When ScAlGe(100) in No. 129 (3.9 Å slab) is calculated with DFT-LDA, the calculated energy gap is 0.00 eV.
When ordered Mg0.25Zn0.75O in No. 139 is calculated with HISS, the calculated lowest direct band-gap energy E_dir is 5.471 eV. In experiments on Mg0.25Zn0.75O (alloy, P63mc), the band gap is 3.83 eV (film, optical absorption).
When Ti8Ta6Al(0001) in No. 148 (11.2 Å slab) is calculated with DFT (PBEsol), the specific surface energy is 2.15 J m-2.
When HfMnO4(010) in No. 13 (10.3 Å slab) is calculated with HISS (remark: not the ground state), the VBM depth below vacuum is 9.31 eV.
When PdNi3Se6 in R3 is calculated with PBEsol+DMFT, the largest paramagnetic-state d-shell local moment at long times is 0.135 μ_B and the max. instantaneous d moment is 1.089 μ_B.
When Tl substituting for Sn (TlSn) (next to 2 Ge, 1 Si and 1 Sn) in ordered Sn0.375Ge0.375Si0.25 in No. 6 (substitution level 1/12) is calculated with r2SCAN meta-GGA, the N(E) within ~0.4 eV of EF is 0.136 states/eV per atom.
When MgTi5Ni6 in No. 12 is calculated with BEEF-vdW, the N(E) within ~0.4 eV of EF is 1.088 states/eV per atom.
We ran DFT (PBEsol) on a neutral vacant La site (VLa) in BaLa2Pt in No. 166 (cell size N_atoms = 28) and found that its N(E) within ~0.4 eV of EF is 1.289 states/eV per atom.
We ran DFT-LDA on a neutral native S interstitial (S_{i}) in ordered SnS1.25Te0.75 in No. 156 (relative to the pure elements, supercell of 36 atoms) (remark: doubtful: it includes the strain energy of another functional's geometry) and found that its formation energy is -0.09 eV.
We ran N12 on ScCuPb in No. 189 and found that its N(E) within ~0.4 eV of EF is 0.322 states/eV per atom.
We ran WC on Ag substituting for Al (AgAl) (next to 6 Al and 8 Ru) in Ru2Al3 in No. 139 (substitution level 1/15) and found that its N(E) within ~0.4 eV of EF is 0.363 states/eV per atom.
When Ti5In2Sn(100) in No. 139 (8.3 Å slab) is calculated with DFT-LDA (remark: doubtful: it includes the strain energy of another functional's geometry), the specific surface energy is 1.69 J m-2.
When neutral Pt on the S site (PtS) (next to 1 Pt and 1 S) in BaPtS6 in No. 2 (cell size N_atoms = 24) is calculated with HSE06 hybrid DFT, the calculated width of the largest electronic gap close to EF is 1.346 eV and the calculated ε(lowest unoccupied) − ε(highest occupied) is 1.346 eV.
When Pb substituting for In (PbIn) in a sheet of InGaSeTe (substitution level 1/9) is calculated with DFT (PBEsol), the energy of substitution is 0.98 eV.
When the (001) surface of Ba2Sr2Zn in I4/mmm (13.4 Å film) is calculated with r2SCAN meta-GGA, the specific surface energy is 0.39 J m-2.
We ran DFT (PBEsol) on a neutral vacant Mn site (VMn) (14-fold site) in Mn3Ga4 in No. 166 (cell size N_atoms = 28) and found that its average outward breathing displacement of the defect's nearest neighbours is -0.015 Å and its maximum host-atom displacement Δr_max is 0.129 Å.